Computed values

* rutile zinc difluoride: PBEsol calculated band gap 3.3 eV [experiment: band gap 7.0 eV]
* ordered In₀.₅Ga₀.₅S (P6₃mc), under biaxial strain of +3% in the (0001) plane: PBE0@PBE calculated band gap 1.9 eV
* 4H-Ge (P63/mmc), +3% biaxial strain in the (10-10) plane: LDA (VWN) calculated band gap 0.0 eV
* rutile titania, under uniaxial strain of +2% in the [001] direction, other dimensions fixed: GW (G₀W₀@PBE) (remark: doubtful: the step to a band edge, which was taken from another method's bands, may not hold here) calculated band gap 3.0 eV [experiment: unstrained TiO2 (rutile, P42/mnm): band gap 3.0 eV (bulk)]
* AuCuO (Cmme), at 1.5 GPa: HSE06 calculated band gap 1.4 eV
* AlBN2 (P-4m2), +3.6% shear strain between [100] and [001]: GW (G₀W₀@PBE) calculated band gap 4.5 eV
* ordered CdSe₀.₅Te₀.₅ (P3m1), under biaxial strain of +0.75% in the (0001) plane: HSE06@PBE calculated band gap 0.9 eV
* copper(I) oxide (R-3m), uniaxial strain ε = +2.4% along [1-100]: PBE+D3 calculated band gap 1.1 eV [experiment: unstrained Cu2O (phase not stated): band gap 2.17 eV (2 K, direct, dipole-forbidden; yellow exciton series limit, exciton absorption spectrum)]
* wurtzite CdTe (P63mc), +1.6% biaxial strain in the (0001) plane: HSE06@PBE calculated band gap 1.5 eV [experiment: CdTe (P63mc): band gap 1.47 eV (film, UV-Vis absorption)]
* ordered InAs₀.₂Sb₀.₈ (Imm2): r2SCAN+rVV10 calculated band gap 0.0 eV
* BiBaO₂Br (I4mm), uniaxial strain ε = -1% along [110]: WC calculated band gap 1.8 eV
* aluminium niobate (P-4m2): PBE calculated band gap 2.1 eV
* GeSi4 (C2): AM05 calculated band gap 0.5 eV [experiment: Si0.8Ge0.2 (alloy, amorphous): optical gap 1.62 eV (film, hydrogenated (a-Si1-xGex:H), glow discharge)]
* CdSn2CuO4 (Imm2): LDA calculated band gap 0.0 eV
* Ta2NbAsO10 (Pm), at 20 GPa: AM05 calculated band gap 0.2 eV
* ZnCd₂S₃ (I-4m2), under biaxial strain of -3% in the (001) plane: HSE06@PBE calculated band gap 2.2 eV